Calculated properties

Calculations on Si<sub>2</sub>ON<sub>2</sub> (disilicon dinitride oxide) in Ima2, No. 46 with DFT (r2SCAN) yield an atomic volume of 11.6 Å³ per atom. In experiments on Si2ON2 (Cmc21), the volume is 11.76 Å³/atom (diffraction).
Calculations on AgAlCd<sub>2</sub>S<sub>4</sub> in I-42m, No. 121 with DFT (r2SCAN) yield an atomic volume of 23.3 Å³ per atom.
Calculations on Al<sub>3</sub>Au<sub>2</sub>Ge in Pn-3m, No. 224 with DFT (r2SCAN) yield an atomic volume of 18.4 Å³ per atom.
Calculations on Li5Mo3O12 in P-1 with r²SCAN+U yield an atomic volume of 14.2 Å³ per atom.
Calculations on Cd<sub>7</sub>GdGeSe<sub>8</sub>Te<sub>7</sub>Zn<sub>8</sub> in R3m, No. 160 with r²SCAN+rVV10 yield an atomic volume of 28.2 Å³ per atom.
With r²SCAN+rVV10, we obtain for Cu<sub>9</sub>Li<sub>17</sub>NaSn<sub>9</sub> in P3m1, No. 156 an atomic volume of 15.4 Å³ per atom.
With DFT (r2SCAN), we obtain for La<sub>2</sub>O<sub>5</sub>Sc<sub>2</sub> in Imma, No. 74 an atomic volume of 14.6 Å³ per atom.
With r²SCAN+rVV10, we obtain for monoclinic vanadium ditelluride in C2/m, No. 12 an atomic volume of 25.9 Å³ per atom.
With r²SCAN+U, we obtain for CuNiO<sub>4</sub>V in Cmcm, No. 63 an atomic volume of 10.7 Å³ per atom.
With DFT (r2SCAN), we obtain for LaO<sub>2</sub>Rb in R-3m, No. 166 an atomic volume of 19.8 Å³ per atom. In experiments on LaO2Rb (R-3m), the volume is 19.82 Å³/atom (diffraction).
With DFT (r2SCAN), we obtain for Ir<sub>8</sub>Na<sub>9</sub>O<sub>24</sub> in R-3, No. 148 an atomic volume of 12.4 Å³ per atom.
Calculations on CuO<sub>6</sub>PdV in P2<sub>1</sub>/m, No. 11 with DFT (r2SCAN) yield an atomic volume of 12.6 Å³ per atom.
With r²SCAN+rVV10, we obtain for Ba<sub>5</sub>Sn<sub>3</sub> in P6<sub>3</sub>/mcm, No. 193 an atomic volume of 43.9 Å³ per atom. Experiment gives Ba5Sn3 (I4/mcm) a volume of 42.66 Å³/atom (diffraction).
With r²SCAN+rVV10, we obtain for TiTe<sub>2</sub> (titanium ditelluride) in R-3m, No. 166 an atomic volume of 28.3 Å³ per atom. When TiTe2 (P-3m1) is measured, the volume is 26.76 Å³/atom (diffraction).
With DFT (r2SCAN), we obtain for NiGa2O4 in Imma an atomic volume of 10.1 Å³ per atom.
Calculations on Cs<sub>3</sub>SbSe<sub>4</sub> in Pnma, No. 62 with HSE06+D3 yield an atomic volume of 37.9 Å³ per atom.